Ba2ErSbO6 (Fm-3m): calculated and measured properties

Lattice constant a
- calculated, PBEsol: 8.379 Å
- measured: 8.396 Å (experimental value quoted from Saines)
- measured: 8.397 Å (diffraction)
- measured: 8.39 Å (cubic double perovskite)

Volume
- calculated, HSE06: 14.71 Å³/atom
- calculated, PBEsol: 14.71 Å³/atom
- calculated, MACE-MPA-0 (machine-learned potential): 15.24 Å³/atom
- calculated, r2SCAN0: 14.52 Å³/atom
- calculated, r2SCAN: 14.8 Å³/atom
- calculated, LDA+U: 14.33 Å³/atom
- measured: 14.80 Å³/atom (diffraction)